| Formula | Symmetry | Case | expt. | Functional | Remark | Result |
|---|---|---|---|---|---|---|
| FeNi2Ga | P4/mmm | - | - | DFT (PBEsol) | - | D(E) averaged from about 0.2 eV below to about 0.2 eV above EF 0.911 states/eV per atom; average vF 1.932 10⁵ m/s; spin polarisation of the electronic states near the Fermi level -77.04 %; maximum local spin moment 2.397 μ_B; MAE (positive for easy axis) 0.083 meV/atom; MAE per unit volume (positive for easy-axis anisotropy) 1.182 MJ/m³ |
| Li2AgAsSeS3 | Cm | - | - | r2SCAN meta-GGA | - | atomic volume 22 A^3/atom |
| Nb2CrFe3 | P63/mmc | -1.2% [0001] uniaxial strain | - | PET-OMat-S (machine-learned potential) | - | atomic volume 13 A^3/atom |
| PdCoCu4 | Pmmm | - | - | EAM (force field) | - | lowest optical phonon frequency at Γ (imaginary shown as negative) 63.71 cm⁻¹ |
| Cd6S2SeTe3 | Cm | biaxial ε∥ = -2%, (001) plane | - | HSE06 hybrid DFT | - | theoretical E_gap 1.2 eV |
| Co2Ga2Ge | P-3m1 | - | - | DFT (PBEsol) | - | heat of formation -0.3 eV atom⁻¹ |
| Ti3Se5 | C2/c | - | - | WC | - | atomic volume 20 A^3/atom |
| Cs2NaAlI6 | P-3m1 | - | - | HSE06 hybrid DFT | - | theoretical Eg^dir 2.808 eV |
| MgHf2Ni9 | P4/mmm | - | - | DFT (PBEsol) | - | net magnetization 0.1 μ_B/atom |
| MgVCo4Ga2 | P4/mmm | - | - | MS0 | doubtful | D(E) averaged from about 0.2 eV below to about 0.2 eV above EF 0.651 states/eV per atom; spin polarisation of the electronic states near the Fermi level 20.09 %; maximum local spin moment 0.698 μ_B |
| Ba2CaTaS6 | C2/m | - | - | OFR2 | - | D(E) averaged from about 0.2 eV below to about 0.2 eV above EF 0.867 states/eV per atom |
| BaPb2Nb2O8 | R3m | - | - | SevenNet-l3i5+D3(BJ) (machine-learned potential) | - | atomic volume 17 A^3/atom |
| SrMnBi2 | I-4m2 | at 3 GPa | SrMnBi2 (I4/mmm): ordered moment = 3.75 μB (for Mn, at 10 K, by neutron diffraction, on a single crystal) | N12 | - | maximum local spin moment 3.309 μ_B |
| Ta2OsIr2NiZn2 | P-4m2 | - | - | PBEsol+DMFT | - | maximum long-time d-shell magnetic moment in the paramagnetic phase 0.102 μ_B; maximum equal-time d-shell moment 0.982 μ_B; mass enhancement m*/m 1.101 |
| C16H12N2O8PtS4 | P-1 | at 4 GPa | C16H12N2O8PtS4 (P-1) at ambient pressure: volume = 11.49 Å³/atom (173 K, diffraction) | HSE06+D3(BJ) | doubtful: the cell isn't fully relaxed | atomic volume 10 A^3/atom |
| Ti8Co7Ir | I4/mmm | P = 16 GPa | - | HSE06 hybrid DFT | - | D(E) averaged from about 0.4 eV below to about 0.4 eV above EF 0.403 states/eV per atom; spin polarisation of the electronic states near the Fermi level 60.90 %; maximum local spin moment 1.681 μ_B |